Simulation summary

According to rev-vdW-DF2, the neutral vacancy in C (carbon) (space group No. 69) (24-atom supercell) (remark: doubtful: the moment doesn't fit the electron count, so bands are partly filled on this k-mesh) has a M_tot per cell of 0.656 μ_B and a highest spin magnetic moment among all atomic sites of 0.194 μ_B.

Experiment gives bulk ZnTe (F-43m) a band gap of 2.39 eV (2 K). According to hybrid DFT (HSE06), the (110) facet of ZnTe (zinc telluride) (space group No. 216) (4.4 Å thick film) has a calculated band gap of 3.17 eV.

According to DFT (r2SCAN), the (10-10) Hf2TaC3 surface (space group No. 164) (5.6 Å thick film) has a calculated band gap of 0.00 eV.

At the DFT (r2SCAN) level, the (100) surface of Ti2Cu (space group I4/mmm) (5.8 Å film) shows a calculated band gap of 0.00 eV.

At the DFT (PBE) level, Hf at the Ca position in cubic Laves phase CaPd2 (Hf doping level: 25%) shows a density of states within about 0.4 eV of the Fermi energy of 0.518 states/eV per atom.

According to mBJ, Bi at the Hf position (site 1 of 2) in Hf3ZrO8 (space group No. 115) (Bi doping level: 16.7%) (remark: doubtful) has a M_tot per cell of 0.375 μ_B and a highest spin magnetic moment among all atomic sites of 0.085 μ_B.

At the MACE-MPA-0 (machine-learned potential) level, CsRbSnI6 (space group No. 216) shows a bulk modulus B of 9 GPa.

Experiment gives TaSi2 (P6222) a work function of 4.71 eV (298 K). According to revPBE, the (0001) C40 tantalum disilicide surface (space group No. 181) (8.7 Å thick film) has a work function φ of 4.05 eV.